We ran HSE06 on the neutral point defect Te_Sn (next to 5 S and 1 Te) in monoclinic Sn2Pt2S7Te (space group Cm) (supercell size: 24 atoms, reference: pure elements) (remark: doubtful: it includes the strain energy of another functional's geometry) and found that its formation enthalpy is 2.09 eV.

We ran r2SCAN on Cu4Zn4Al (space group I4/mmm) and found that its a-axis length is 7.828 Å and its c-axis lattice parameter is 3.762 Å.

When Ti substituting for V (site 2 of 2) in HfV2MoO10 (space group Pmn21) (1 in 4) is calculated with HSE06, the calculated maximum gap around the Fermi energy is 2.828 eV, the calculated energy separation between the highest filled and lowest empty states is 0.000 eV and the max. atomic spin moment ms is 0.230 μB.

When a neutral F vacancy in KCdCO3F (space group P-6c2) (42-atom cell) is calculated with GW (G0W0@HSE06), the calculated maximum gap around the Fermi energy is 2.607 eV and the calculated energy separation between the highest filled and lowest empty states is 2.435 eV. When undoped KCdCO3F (P-6m2) is measured, the optical gap is 5.11 eV (powder, diffuse reflectance).